{"compound": "ZrAg5Sb", "space_group": "P4/mmm", "method": "DFT (r2SCAN)", "formation energy from the elements [eV per atom]": 0.18}
{"compound": "tetragonal CoIrTiGe", "space_group": "I-4m2", "system": "ε_[001] = +2%, uniaxial", "method": "DFT (LDA)", "E(ε) − E(0) [meV atom⁻¹]": 4.175, "uniaxial stress σ (positive in tension) [GPa]": 5.261}
{"compound": "hexagonal close-packed Ar", "method": "HSE06+D3", "calculated VBM–CBM gap [eV]": 10.20, "experimental value": "Ar (Fm-3m): band gap = 14.15 eV"}
{"compound": "TlPF6", "space_group": "R-3", "system": "on the lattice of TlAsF6", "method": "DFT (LDA)", "calculated VBM–CBM gap [eV]": 5.99}
{"compound": "MgNi2B2", "space_group": "I4/mmm", "method": "MACE-MPA-0 (machine-learned potential)", "lowest zone-center optical phonon frequency (negative if imaginary) [1/cm]": 178.5}
{"compound": "chalcopyrite AgGaS2", "space_group": "I-42d", "method": "rMGGAC", "calculated VBM–CBM gap [eV]": 2.26, "experimental value": "band gap = 2.64 eV (300 K, direct, absorption)"}
{"compound": "ZnSbP", "space_group": "I212121", "method": "AM05", "formation energy from the elements [eV per atom]": -0.01}
{"compound": "hexagonal YCaS2", "space_group": "P63/mmc", "method": "PET-OMAD-S (machine-learned potential)", "bulk modulus K [GPa]": 75}
{"compound": "tetragonal Au4Pd2Sr", "space_group": "I4/mmm", "method": "PET-MAD-S 1.6 (machine-learned potential)", "single-crystal elastic constant C44 [GPa]": 19.82, "Poisson's ratio ν_H in the Hill approximation": 0.382, "aggregate compressional wave velocity V_P [km s⁻¹]": 3.208, "polycrystalline shear wave velocity [km s⁻¹]": 1.400, "θ_D from elastic constants [K]": 175.4}
{"compound": "CoNi3", "space_group": "I4/mmm", "method": "GAM", "lowest zone-center optical phonon frequency (negative if imaginary) [1/cm]": 218.5}
{"compound": "tetragonal NbW", "space_group": "P42/mmc", "system": "lattice parameters set to WMo values", "method": "DFT (r2SCAN)", "mean nearest-neighbour distance [Å]": 2.583, "average distance from the Nb site to its 14 nearest neighbors [Å]": 2.932}
{"compound": "TeO3", "space_group": "R-3c", "method": "PBEsol+D3(BJ)", "average volume per atom [A^3/atom]": 11.4, "experimental value": "volume = 11.27 Å³/atom (diffraction)"}
{"compound": "orthorhombic MgGeZn2O4", "space_group": "Pmm2", "system": "lattice parameters set to MgSnZn2O4 values", "method": "HSE06+BSE", "refractive index at 589 nm including excitonic effects": 2.453}
{"compound": "rhombohedral Cu4SiP", "space_group": "R-3m", "method": "DFT (PBEsol)", "remark": "without LO-TO splitting", "highest phonon wavenumber at q = 0 (without LO–TO splitting) [1/cm]": 349}
{"compound": "scheelite-type WCaO4", "system": "ε_[001] = +1.5%, uniaxial", "method": "DFT (r2SCAN)", "E(ε) − E(0) [meV atom⁻¹]": 0.996, "uniaxial stress σ (positive in tension) [GPa]": 1.619}
{"compound": "LiNbO2", "space_group": "P63/mmc", "method": "DFT (r2SCAN)", "lattice constant a [Å]": 2.903, "lattice parameter c [Å]": 10.42, "ρ [g cm⁻³]": 5.760, "mean nearest-neighbour distance [Å]": 2.116, "minimum first-shell coordination distance d_min of Nb [Å]": 2.136, "longest Nb bond length in the first coordination shell [Å]": 2.136, "experimental value": "a = 2.921, c = 10.459 Å (diffraction)"}
{"compound": "cubic Nb6SbAl", "space_group": "Pm-3", "system": "lattice parameters set to Nb6WAl values", "method": "r2SCAN+D3(BJ)+SOC", "calculated VBM–CBM gap [eV]": 0.00}
{"compound": "hexagonal MnFrCl3", "space_group": "P63/mmc", "method": "DFT (r2SCAN)", "remark": "not the ground state", "calculated VBM–CBM gap [eV]": 2.49}
{"compound": "monoclinic SiSe2", "space_group": "Cc", "method": "PET-OMAD-S (machine-learned potential)", "shear modulus (VRH average) [GPa]": 13.59, "polycrystalline Young's modulus (Hill) [GPa]": 33.08, "Poisson's ratio ν_H in the Hill approximation": 0.217, "aggregate compressional wave velocity V_P [km s⁻¹]": 3.128, "polycrystalline shear wave velocity [km s⁻¹]": 1.881, "θ_D from elastic constants [K]": 207.0}
{"compound": "monoclinic SbAlPAs", "space_group": "Cc", "method": "DFT (PBEsol)", "lowest zone-center optical phonon frequency (negative if imaginary) [1/cm]": 62.03}
{"compound": "gamma′-Co4N", "system": "ε_[111] = +1%, uniaxial", "method": "DFT (r2SCAN)", "average volume per atom [A^3/atom]": 10.2}
{"compound": "orthorhombic InGa3P3Sb", "space_group": "Amm2", "method": "MACE-MPA-0 (machine-learned potential)", "lowest zone-center optical phonon frequency (negative if imaginary) [1/cm]": 53.87}
{"compound": "triclinic PdSe2Br2Cl4", "space_group": "P-1", "method": "HISS+SOC", "calculated direct band gap [eV]": 3.408}
{"compound": "RuPd3", "space_group": "Pm-3m", "method": "hybrid DFT (HSE06)", "bulk modulus K [GPa]": 216}
{"compound": "tetragonal AlAgCa2Te4", "space_group": "I-42m", "method": "r2SCAN+rVV10", "formation energy from the elements [eV per atom]": -0.94}
{"compound": "3C-SiC", "space_group": "F-43m", "system": "+4.5% biaxial strain in the (111) plane", "method": "DFT (LDA)", "calculated VBM–CBM gap [eV]": 1.13, "experimental value": "unstrained SiC (3C, F-43m): band gap = 2.39 eV (298 K)"}
{"compound": "rhombohedral Ga2Mg6CaSr3", "space_group": "R3m", "method": "DFT (r2SCAN)", "ρ [g cm⁻³]": 2.922, "mean nearest-neighbour distance [Å]": 3.244, "lattice constant a [Å]": 6.167, "lattice parameter c [Å]": 30.45, "mean bond length at the Ca site for 16-fold coordination [Å]": 3.649, "mean bond length at the Sr site for 16-fold coordination [Å]": 3.672}
{"compound": "L12 GaFe3", "system": "[001]–[110] shear strain: +1.5%", "method": "DFT (r2SCAN)", "lowest zone-center optical phonon frequency (negative if imaginary) [1/cm]": 200.4}
{"compound": "trigonal HfZrS3Te", "space_group": "P3m1", "system": "under biaxial strain of +1% in the (0001) plane", "method": "rSCAN", "N(E) within ~0.2 eV of E_F [states/eV per atom]": 0.201}
{"compound": "Au5InAl4", "space_group": "P4/mmm", "method": "DFT (r2SCAN)", "N(E) within ~0.2 eV of E_F [states/eV per atom]": 0.297}
{"compound": "In3SbS3", "space_group": "Cm", "method": "hybrid DFT (HSE06)", "calculated VBM–CBM gap [eV]": 0.62}
{"compound": "orthorhombic Mo2Nb", "space_group": "Cmcm", "method": "hybrid DFT (HSE06)", "average volume per atom [A^3/atom]": 16.1}